formula	space group	system	functional	remark	result	observed
GaAlO3(010)	Cc	5.6 Å slab	GGA-PBEsol	-	E_surf 1.10 J/m2	-
CaCN2 (calcium carbodiimide)	R-3m	(11-20) face, 5.6 Å slab	revPBE	-	EA 1.42 eV	-
rhombohedral K2Sn2O3	-	-	GW (G₀W₀@PBE)	-	calculated bandgap 2.00 eV	-
Pr2O3	P-3m1	(0001) surface, 5.9 Å film	GGA-PBE	-	DOS near E_F (about ±0.2 eV) 1.856 states/eV per atom; spin polarization near the Fermi level 100 %; largest single-site spin moment (m_max) 1.941 Bohr magnetons	-
vacancy-ordered double perovskite Cs2TeCl6	Fm-3m	(111) surface, 12.1 Å film	GGA-PBE	-	calculated direct gap E_g,dir 2.825 eV	-
B20 nickel monosilicide(001)	-	6.7 Å slab	vdW-DF-C09	-	E_vac − E_F 4.64 eV	NiSi (Pnma): work function 4.82 eV
LuTlAsCl	R3m	-	HSE06@PBE	-	calculated direct gap E_g,dir 3.087 eV	-
Li6Cl4IBr	Cmmm	-	GGA-PBEsol	-	mean bond length at the I site for 6-fold coordination 2.730 angstrom	-
Cu7AuAg4Sn4	P-43m	-	r²SCAN	-	V/N 16.1 Å^3/atom	-
Ga2AlPAs2	P3m1	Sn incorporated on the As sublattice (SnAs) (next to 4 Ga), 1/8 substitution	PET-OMat-S (machine-learned potential)	-	substitution energy E_sub 1.53 eV	-
rhombohedral chromium trichloride	R-3	sheet, thickness of 2 layers	LDA (VWN)+U	-	magnetic moment per atom 0.75 μB per atom	-
GeSi2C2Sn	P3m1	Al incorporated on the Si sublattice (AlSi) (site 2 of 4), 1/12 substitution	r²SCAN	-	substitution energy E_sub 0.05 eV	-
FeSb2 (iron diantimonide)	I4/mcm	neutral Sb antisite on the Fe site (SbFe), 24 atoms per supercell	GGA-PBEsol	-	average nearest-neighbor outward relaxation at the defect site 0.180 angstrom; largest displacement of a host atom 0.206 angstrom	-
InGa2AlP4	P-4m2	O incorporated on the P sublattice (OP) (next to 2 Al and 2 Ga), 1/16 substitution	GGA-PBEsol	-	unit-cell parameter a 3.899 angstrom; lattice parameter c 11.01 angstrom; ⟨d_NN⟩ (dopant site, 4-fold coordination) 2.175 angstrom; relative variation of the volume per atom -2.337 %	-
γ-InSe	R3m	sheet, 2 layers	TPSS	-	ionization energy 5.69 eV	-
SnSi4C5	R3m	P substituting for Si (site 2 of 4), 1 in 12	GGA-PBE	-	unit-cell parameter a 3.191 angstrom; lattice parameter c 39.20 angstrom; ⟨d_NN⟩ (dopant site, 4-fold coordination) 1.866 angstrom; relative variation of the volume per atom -0.671 %	-
Mg2Zn3Te5	R3m	As incorporated on the Te sublattice (AsTe) (site 4 of 5), 1/20 substitution	GGA-PBEsol	-	substitution energy E_sub 1.71 eV	-
SnGe2(10-11)	P-3m1	H-capped slab of thickness 7.0 Å	r²SCAN	-	E_vac − E_F 4.34 eV	-
CsI	-	(001) film, about 12 Å thick, with Rb for the outermost Cs	revPBE	-	calculated bandgap 3.89 eV	-
Ga2TeSe	P-6m2	neutral missing Ga atom (VGa) (next to 1 Ga and 3 Se), 32-atom host supercell, chemical potentials taken from the elemental phases	vdW-DF2	doubtful: it includes the strain energy of another functional's geometry	E_form 1.85 eV	-
RhGe (rhodium monogermanide)	Pnma	(001) face, 6.5 Å slab	PET-OMat-S (machine-learned potential)	-	E_surf 1.36 J/m2	-
WS2	P63/mmc	sheet, 2 layers	HSE06@PBE	-	calculated bandgap 1.89 eV	WS2 (monolayer, P63/mmc): band gap 2.62 eV (monolayer, 77 K, scanning tunnelling spectroscopy)
NbMo2	P-3m1	Sn substituting for Nb, under +2.4% of biaxial strain in the (0001) plane ({111} on the underlying cubic axes), 11.1% Sn	GGA-PBEsol	-	DOS near E_F (about ±0.4 eV) 0.635 states/eV per atom	-
Sn2ZrGeSi4O16	Fmmm	-	GGA-PBEsol	-	directionally averaged hole effective mass (harmonic mean) 1.618 m₀	-